Calculated properties

compound & space group & case & lab value & method & remark & result \\
\hline
VNbTiN$_{3}$ & Imm2 & -1.5% uniaxial strain along [100] & - & SevenNet-l3i5 (machine-learned potential) & - & volume 10 Å³/atom \\
WTi & P4/mmm & - & - & AM05 & doubtful & net magnetic moment 0.0 μB/atom \\
SnTi$_{2}$Pb$_{3}$O$_{9}$ & Cm & -0.75% biaxial strain in the (001) plane & - & DFT-PBE & - & lattice constant a 11.13 Å; lattice constant b 5.431 Å; lattice constant c 7.348 Å; density 7.498 g/cm³; mean distance to the nearest neighbour 2.020 Å; shortest distance from O to its first shell of neighbours 1.738 Å \\
ZnMn & Pm$\bar{3}$m & - & - & DFT-PBEsol & - & net magnetic moment 1.4 μB/atom \\
ordered SnS$_{1.5}$Se$_{0.5}$ & P3m1 & - & - & hybrid DFT (HSE06) & - & theoretical smallest direct gap 1.992 eV \\
PbCd2S3 & Cc & Cc order & - & DFT-PBEsol & - & volume 27 Å³/atom \\
MoSSe & P-6m2 & -2.4% uniaxial strain along [1-100] & MoSSe (Janus 2H-type monolayer, P3m1): highest zone-centre phonon = 444 cm⁻¹ (monolayer, 10 K, Raman) & DFT (LDA) & without LO-TO splitting & highest zone-center phonon frequency 468 cm-1 \\
SnTiSSe$_{3}$ & - & two-dimensional structure, +2% uniaxial strain along a shortest lattice vector & - & DFT-PBE & - & work function 5.7 eV \\